tetragonal InYSn<sub>2</sub> (P4/mmm, tetragonal) / PET-MAD-S 1.6 (machine-learned potential) (remark: without LO-TO splitting) / ω<sub>max</sub>(Γ): 153 cm-1
tetragonal AgIn<sub>2</sub>PSe<sub>2</sub> (I-4m2, tetragonal) / r2SCAN / V/N: 27.3 Å3/atom
tetragonal Ba<sub>2</sub>LuO<sub>3</sub>Cl (P4/nmm, tetragonal) / MACE-MPA-0 (machine-learned potential) (remark: without LO-TO splitting) / ω<sub>max</sub>(Γ): 554 cm-1
C1 N1 Ti3 W1 (Imm2) / SOGGA / calculated energy gap: 0.00 eV
orthorhombic LiFeSeS (I2<sub>1</sub>2<sub>1</sub>2<sub>1</sub>, orthorhombic) / SevenNet-l3i5 (machine-learned potential) (remark: not the ground state) / enthalpy of formation: -0.59 eV per atom
orthorhombic MoPtNi<sub>2</sub> (Pmm2, orthorhombic) / PBEsol / enthalpy of formation: -0.10 eV per atom
rhombohedral Sc<sub>2</sub>SiGeSe<sub>6</sub> (R3, rhombohedral) / HSE06+D3(BJ) / lowest Γ-point phonon frequency excluding acoustic modes (imaginary reported as negative): 81.03 cm-1
tetragonal FrAgHgS<sub>2</sub> (I-4m2, tetragonal) / TPSS / calculated energy gap: 0.38 eV
Rh3Pt6Zn2Cd (C2/m) / BLYP / mean density of states in a window of roughly ±0.4 eV centred on E<sub>F</sub>: 0.916 states/eV per atom
tetragonal ordered Sn<sub>0.3</sub>Si<sub>0.7</sub> (I-4m2, tetragonal), (001) in-plane biaxial strain of -1% / PBEsol / V/N: 23.5 Å3/atom
tetragonal Co<sub>2</sub>PtNiAl<sub>2</sub> (P-4m2, tetragonal) / HSE06 (remark: doubtful) / net magnetization: 0.57 μ_B/atom
orthorhombic BeCdSeTe (Pmm2, orthorhombic), +1.5% equibiaxial strain in (100), other strain components zero / HSE06 / calculated energy gap: 1.65 eV
monoclinic CuPb<sub>2</sub>As<sub>3</sub> (Cc, monoclinic) / PET-MAD-S 1.6 (machine-learned potential) / lowest Γ-point phonon frequency excluding acoustic modes (imaginary reported as negative): 37.14 cm-1
tetragonal MgScSn<sub>2</sub> (P4/mmm, tetragonal) / r2SCAN (remark: without LO-TO splitting) / ω<sub>max</sub>(Γ): 222 cm-1
Cs2SrCaH6 (Fm-3m) / LDA / calculated energy gap: 2.65 eV
cubic LiZrPtIn (F-43m, cubic) / PBEsol / ε<sub>s</sub>: 25.6
trigonal Cd<sub>2</sub>Be<sub>2</sub>SSe<sub>3</sub> (P3m1, trigonal) / GW (G0W0 from HSE06) / calculated minimum direct band gap: 2.555 eV
LaFeMnSi2 (F222) / r2SCAN (remark: doubtful) / V/N: 17.5 Å3/atom
orthorhombic Mo<sub>2</sub>WN<sub>6</sub> (C222, orthorhombic) / MACE-MPA-0 (machine-learned potential) / ω<sub>max</sub>(Γ) of the simulation cell: 1028 cm-1 / enthalpy of mixing ΔH<sub>mix</sub> from the P6422 end members WN<sub>2</sub> and MoN<sub>2</sub>: 4.903 meV/atom
tetragonal Cu<sub>3</sub>AsTe<sub>4</sub> (I-42m, tetragonal) / r2SCAN (remark: without LO-TO splitting) / ω<sub>max</sub>(Γ): 193 cm-1
α-silver gallate, +2% strain along [11-20], no Poisson relaxation / PBEsol (remark: without LO-TO splitting) / ω<sub>max</sub>(Γ): 640 cm-1 [measured: unstrained AgGaO2 (3-layer polytype, R-3m): highest zone-centre phonon = 674 cm⁻¹ (powder, Raman)]
rhombohedral VSnO<sub>2</sub> (R-3m, rhombohedral) / HISS / lowest Γ-point phonon frequency excluding acoustic modes (imaginary reported as negative): 63.18 cm-1
rhombohedral BaPdH<sub>6</sub> (R-3m, rhombohedral), with the lattice vectors of SrPdH<sub>6</sub> / r2SCAN / lowest Γ-point phonon frequency excluding acoustic modes (imaginary reported as negative): 111.2 cm-1
rhombohedral CsRb<sub>2</sub>SbF<sub>6</sub> (R3, rhombohedral) / MGGAC / conduction-band effective mass: 2.29 m₀
Te4As3PSe2 (Cm) / rVV10 / bulk modulus K: 31 GPa
β-YPS (C2/m, monoclinic) / optB88-vdW / V/N: 13.2 Å3/atom [measured: volume = 12.91 Å³/atom (100 K, diffraction)]
monoclinic Cu<sub>2</sub>ZnSiSeSTe<sub>2</sub> (Cm, monoclinic) / r2SCAN / enthalpy of formation: -0.36 eV per atom
Ti2Hg (I4/mmm) / HSE06 (remark: without LO-TO splitting) / ω<sub>max</sub>(Γ): 280 cm-1
PbZnSe2 (I-42d) / MS2 / hole effective mass m<sub>h</sub>* harmonically averaged over directions: 1.248 m₀
Cu2GaAlS2Se2 (C2) / MN12-SX / calculated energy gap: 2.25 eV
hexagonal YSi<sub>2</sub> (yttrium disilicide) (P6/mmm, hexagonal) / r2SCAN / a: 4.081 angstrom / c: 3.981 angstrom / mass per unit volume: 4.195 g/cm³ / nearest-neighbor distance averaged over all atoms: 2.599 angstrom / shortest center-to-vertex distance in the Y coordination polyhedron: 3.085 angstrom / longest Y bond length in the first coordination shell: 3.085 angstrom [measured: a = 3.85, c = 4.14 Å (diffraction), density = 4.265 g/cm³ (hexagonal, X-ray)]
monoclinic PbHgBr<sub>2</sub>I<sub>2</sub> (C2/m, monoclinic) / LDA / enthalpy of formation: -0.89 eV per atom